Computed values

Compound	Symmetry	System	Method	Remark	Result	measured
trigonal Zn3SSeTe	P3m1	-	PET-MAD-S 1.6 (machine-learned potential)	-	wavenumber of the lowest-lying optical phonon at the Brillouin zone centre (negative if imaginary) 47.57 cm^-1	-
monoclinic PtNi2PdGe2Si2	Pm	cell parameters taken from PtCoNi2Ge2Si2	rSCAN	-	electronic DOS in a window of about ±0.2 eV centered on the Fermi energy 0.225 states/eV per atom	-
Ca3NAs	Pm-3m	-	GGA-PBE	-	CBM effective mass 0.24 m0	-
monoclinic NbTi5C2N2	C2	-	GFN1-xTB (tight binding)	-	bulk modulus 213 GPa	-
trigonal TiSnSi2O8	P3	-	rigid-ion Morse (force field)	without LO-TO splitting	highest phonon wavenumber at q = 0 (without LO–TO splitting) 1056 cm^-1	-
orthorhombic Mg14AlGa	Amm2	shear strain of +3% between the [100] and [001] directions	GGA-PBEsol	doubtful	energy relative to the unstrained structure 0.730 meV/atom	-
cubic Au4Al5Ga3	P-43m	-	GGA-PBE	-	unit-cell parameter a 6.088 angstrom; density ρ 8.331 g/cm3; ⟨dNN⟩ 2.625 angstrom	-
CuPt-ordered InAlP2	-	under 2 GPa pressure	GGA-PBEsol	-	theoretical band gap 1.22 eV	Al0.5In0.5P (alloy, F-43m): smallest direct gap 2.61 eV (film, 6e+17 carriers per cm³, p-type cladding layer in laser structure, photoreflectance)
orthorhombic SrTiO3	Amm2	under 4.5 GPa pressure	rigid-ion Morse (force field)	-	average volume per atom 11.8 Å³/atom	SrTiO3 (Pm-3m) at ambient pressure: volume 11.85 Å³/atom (diffraction)
monoclinic MoReSe4	Cm	-	PBE+D3(BJ)	-	electronic DOS in a window of about ±0.2 eV centered on the Fermi energy 0.416 states/eV per atom	-
monoclinic HfSnS4	C2/m	-	r²SCAN	doubtful: it includes the strain energy of another functional's geometry	formation energy from the elements -1.11 eV atom⁻¹	-
monoclinic HfZrTi4N6	C2	-	GGA-PBEsol	-	smallest first-neighbour distance of nitrogen 2.096 angstrom; maximum distance from N to its first-shell neighbors 2.230 angstrom	-
HfTiS2Se2	-	freestanding sheet, +1% uniaxial strain along the shortest lattice vector	r²SCAN	-	CBM depth below vacuum 5.45 eV	-
trigonal Al4SeS3	P3m1	cell parameters taken from Ga4SeS3	GGA-PBEsol	-	reciprocal of the direction-averaged inverse hole effective mass 0.482 m0	-
orthorhombic perovskite ScAlO3	-	biaxial ε∥ = -1.5%, (010) plane	mBJ	-	theoretical minimum direct band gap 5.945 eV	-
hexagonal BaNi9Sb5	P63/mmc	-	GGA-PBE	-	average volume per atom 17.5 Å³/atom	-
t-ZrO2	-	biaxial ε∥ = -3%, (100) plane	GGA-PBE	doubtful	reciprocal of the direction-averaged inverse hole effective mass 1.498 m0	-
monoclinic CdHgZnS3	Cm	-	PET-OMAD-S (machine-learned potential)	-	formation energy from the elements -0.54 eV atom⁻¹	-
L10 VIr	-	biaxial ε∥ = -0.75%, (001) plane	PET-OMat-S (machine-learned potential)	-	wavenumber of the lowest-lying optical phonon at the Brillouin zone centre (negative if imaginary) 166.3 cm^-1	-
tetragonal CoCuAl2	P4/mmm	-	GGA-PBE	-	electronic DOS in a window of about ±0.2 eV centered on the Fermi energy 0.366 states/eV per atom; average Fermi velocity 5.788 10⁵ m/s; degree of spin polarisation around EF 2.31 %; largest local magnetic moment (spin contribution) 0.521 μB	-
orthorhombic Zr2CoAuIn	Cmmm	-	MACE-MPA-0 (machine-learned potential)	without LO-TO splitting	highest phonon wavenumber at q = 0 (without LO–TO splitting) 224 cm^-1	-
hexagonal BiNbC2	P63mc	-	r²SCAN+D3(BJ)-ATM	-	formation energy from the elements 0.66 eV atom⁻¹	-
orthorhombic Ta2ZnSn	Pmmm	-	PET-OMat-S (machine-learned potential)	-	average volume per atom 18.2 Å³/atom	-
rhombohedral BAlNP	R3m	+2% (0001) biaxial strain, out-of-plane dimension fixed	GGA-PBEsol	-	wavenumber of the lowest-lying optical phonon at the Brillouin zone centre (negative if imaginary) 195.6 cm^-1; average ε∞ 7.328	-